How well do first-principles methods describe C10H28Cl2N2O2S2 (P-1)?

Volume: lab: 9.51 Å³/atom (296 K, diffraction) | calculated: r2SCAN+rVV10 8.88 Å³/atom